| formula | space group | case | functional | remark | result | experiment |
|---|---|---|---|---|---|---|
| Sn2ZrTiO6 | Pmm2 | +3% uniaxial strain along [001], other dimensions held | optB88-vdW | doubtful | m_e* 1.46 mₑ | - |
| rutile titanium dioxide | P4_2/mnm | +1.5% uniaxial strain along [110] | PBEsol | without LO-TO splitting | highest-frequency Γ mode without LO–TO splitting 780 1/cm | unstrained TiO2 (rutile, P42/mnm): highest zone-centre phonon = 826 cm⁻¹ (single crystal, B2g mode) |
| YScAl2N4 | R-3m | - | PET-MAD-S 1.6 (machine-learned potential) | - | elastic stiffness coefficient c44 145.1 GPa | - |
| rhodium ditelluride | P-3m1 | on the lattice of NiTe2 | PBE+D3(BJ) | - | mean density of states in a window of roughly ±0.2 eV centred on E_F 0.498 states/eV per atom; Fermi velocity averaged over the Fermi surface 7.315 10⁵ m/s; isotropically averaged Drude plasma energy 6.293 eV; Drude ħω_p (ab-plane component) 6.678 eV; unscreened plasma frequency along c 5.440 eV; orientationally averaged ρλ figure of merit 10.67 10⁻¹⁶ Ω m² | - |
| fluorite-type silica | Fm-3m | - | SevenNet-l3i5 (machine-learned potential) | - | cell volume per atom 8 Å3/atom | SiO2 (P3221): volume = 12.54 Å³/atom (diffraction) |
| MnZnO2 | P3m1 | - | PBEsol | not the ground state | formation energy per atom -1.3 eV atom⁻¹ | - |
| Sn4S3Te | R-3m | - | PET-OMAD-S (machine-learned potential) | without LO-TO splitting | highest-frequency Γ mode without LO–TO splitting 217 1/cm | - |
| CuFeC2O6 | R-3 | -0.75% biaxial strain in the (0001) plane | B3LYP | - | calculated band-gap energy 0.9 eV | - |
| magnesium selenide | P6_3mc | on the lattice of MgS | PBE | - | m_e* 0.21 mₑ | - |
| WO2 | P21/c | - | PBE | - | mean density of states in a window of roughly ±0.4 eV centred on E_F 0.231 states/eV per atom | - |
| CdMnSe2 | Cm | +2.25% uniaxial strain along [001] | PBEsol | - | cell volume per atom 26 Å3/atom | - |
| RbNaCO3 | P3m1 | -1.5% uniaxial strain along [0001], other dimensions held | PET-OMAD-S (machine-learned potential) | - | strain-induced change in total energy 0.385 meV/atom; uniaxial stress (tension positive) -0.526 GPa | - |
| AsSi2TaO8 | I-4m2 | - | PBE | - | formation energy per atom -2.3 eV atom⁻¹ | - |
| α-quartz germania | - | - | PBEsol | - | B_0 38 GPa | bulk modulus = 42 GPa (single crystal, from measured single-crystal elastic constants) |
| BiTaS4 | P-6m2 | - | PBE+D3(BJ) | - | cell volume per atom 21 Å3/atom | - |
| Ba3ScCoO6 | R-3c | - | PBE+U | - | highest spin magnetic moment among all atomic sites 0.000 Bohr magnetons | - |
| Ni3Au3Sn2 | Pm | +0.5% biaxial strain in the (001) plane | PBEsol | doubtful: the average over energy may be far from the value at the Fermi level itself, and can even change the other way | mean density of states in a window of roughly ±0.2 eV centred on E_F 0.516 states/eV per atom | - |
| Ta3SiC4 | P-43m | +1% uniaxial strain along [001] | PBEsol | - | mean density of states in a window of roughly ±0.2 eV centred on E_F 0.547 states/eV per atom; strain-induced change in total energy 0.616 meV/atom; uniaxial stress (tension positive) 1.553 GPa | - |
| Nb2MoO6 | P42/mnm | -1.5% uniaxial strain along [001] | r2SCAN | - | a 4.944 Å; cell length c 8.454 Å; crystallographic density D_x 6.070 g/cm³; mean NN distance 2.014 Å; shortest Mo nearest-neighbour distance 2.054 Å; d_max from Mo to its first coordination shell 2.098 Å | - |
| Tl4AsF | R-3m | +3% uniaxial strain along [11-20] | PBE | - | calculated band-gap energy 0.0 eV | - |
| ordered Ta0.5Nb0.5P | P-6m2 | at 16 GPa | PBE+rVV10L | - | cell volume per atom 15 Å3/atom | - |
| Nb4VN5 | R-3m | - | PBE | - | cell volume per atom 10 Å3/atom | - |
| MnS | Cmc21 | - | PBEsol | doubtful | orientationally averaged effective hole mass (harmonic average) 1.170 mₑ | - |
| GST124 | I-4m2 | - | PBE | - | formation energy per atom 0.0 eV atom⁻¹ | GeSb2Te4 (phase not stated): formation enthalpy = -92 kJ/mol |